First-principles data

Compound, Symmetry, Case, experiment, Method, Remark, Result
AgAlTe2, I-42d, -, "a = 6.309, c = 11.85 Å (chalcopyrite, 298 K)", r2SCAN0, -, lattice constant a 6.383 Å; lattice constant c 11.979 Å
Cd12Ge17B8O58, "P-4, No. 81", -, "volume = 11.02 Å³/atom (293 K, diffraction)", r2SCAN+D3, -, volume 11.0 Å³ per atom
cubic ZrC, -, -, "volume = 12.98 Å³/atom (298 K, diffraction)", rVV10, -, volume 13.3 Å³ per atom
cubic BaTiO3, Pm-3m, -, BaTiO3 (P4mm): formation enthalpy = -1659.8 kJ/mol (298 K), GGA-PBEsol, -, formation energy -3.23 eV per atom
FeSi-type OsSi, "P2_13, No. 198", -, formation enthalpy = -65.2 kJ/mol (298 K), PBE0, -, formation energy -0.55 eV per atom
Na2MnGe2Se6, "I4/mcm, No. 140", -, "volume = 26.19 Å³/atom (153 K, diffraction)", RPBE, -, volume 30.1 Å³ per atom
CeNiC2, "Amm2, No. 38", -, -, BLYP, -, bulk modulus 115 GPa
CsCeCdSe3, Cmcm, -, -, PBE0, -, spin moment of Ce 1.00 μB
kagome Fe3Sn2, R-3m, -, "net moment = 1.18 μB/atom (roughly, at 5 K)", BLYP, -, magnetic moment 1.25 μB per atom
CuP2, P21/c, -, volume = 16.14 Å³/atom (diffraction), optB86b-vdW, -, volume 16.1 Å³ per atom
MgAl2O4 spinel, Fd-3m, on the r2SCAN structure, volume = 9.87 Å³/atom (diffraction), AFQMC, "in a supercell of 14 atoms, carried to the infinite crystal by the RPA", volume 9.5 Å³ per atom
BaZnF4, "Cmc2_1, No. 36", -, -, revPBE, -, static dielectric constant 15.5
CuSO4, "Pnma, No. 62", -, "a = 8.396, b = 6.676, c = 4.827 Å (single crystal, 100 K, single-crystal X-ray diffraction, on the paper's own axes)", GGA-PBE, -, lattice constant a 8.438 Å; lattice constant b 6.834 Å; lattice constant c 5.061 Å
BiMnO3, "C2/c, No. 15", -, -, BLYP, -, electronic permittivity 8.71
kagome-staircase Ni3V2O8, -, -, -, PBE+D3, D3 may have made this false, elastic constant C33 225 GPa; elastic constant C44 59.4 GPa; elastic constant C66 62.2 GPa
LaTi2Al20, Fd-3m, -, -, optB88-vdW, -, formation energy -0.27 eV per atom